DFT results

tetragonal rubidium cobalt phosphide RbCoP in P4/nmm by r2SCAN+rVV10 => theoretical band gap 0.0 eV
rhombohedral rubidium cadmium phosphide Rb4CdP2 in R-3m, element: Rb by PET-OMAD, harmonic (on a structure that the potential relaxed and DFT didn't) => lowest Γ-point optical phonon frequency from a machine-learned potential (negative if imaginary) 34 1/cm, MLIP highest zone-center phonon frequency without the non-analytical correction 344 1/cm, lowest phonon frequency at cell-doubling wavevectors from a machine-learning potential (negative if imaginary) 19 1/cm, most negative phonon frequency (MLIP, 0 if no imaginary modes) 0 1/cm, highest phonon frequency from a machine-learned interatomic potential 368 1/cm, mean phonon frequency ⟨ω⟩ (MLIP) 100 1/cm
SrZn(SCN)4 in C2 by DFT (r2SCAN) => magnetic moment per atom 0.0 μB per atom
monoclinic SbSI in C2/m by derived from G₀W₀@r2SCAN (with r2SCAN's spin-orbit coupling added) => theoretical absolute deviation of the G0W0 bandgap with spin-orbit coupling from 2.3 eV 0.31 eV
Sr3Ga2TiO8 in P21 by at 0 K, r2SCAN => maximum rij^S 1.03 pm/V, constant-strain EO figure of merit n³r in the most favorable direction 8.5 pm/V, max. n³r^S/ε (ε parallel to the field) 0.39 pm/V
trigonal ruthenium iridium boride RuIr3B in P3m1 by DFT (PBEsol) => ρ_calc 18.38 g/cc, D(EF) 0.67 per eV per atom
hexagonal radium barium niobium oxide RaBa3Nb2O9 in P63/m by hybrid DFT (HSE06) => theoretical band gap 5.1 eV
BaRhIrP2 in I-4m2 by DFT (r2SCAN) => atomic volume 20 Å3/atom
monoclinic ordered HgI1.5Cl0.5 in C2 by HSE06+D3 => ΔHf -0.4 eV/atom
Li3Ag4In in Im-3m by DFT (r2SCAN) => ρ_calc 6.97 g/cc, energy above the lowest-energy combination of other phases 37 meV per atom, cohesive energy per atom 2.51 eV/atom, D(EF) 0.26 per eV per atom
cubic perovskite CsPbF3 by rev-vdW-DF2 => atomic volume 23 Å3/atom [experiment: volume = 22.12 Å³/atom (diffraction)]
tetragonal Ca2MgTl3 intermetallic in P4/mmm by DFT (r2SCAN) => magnetic moment per atom 0.0 μB per atom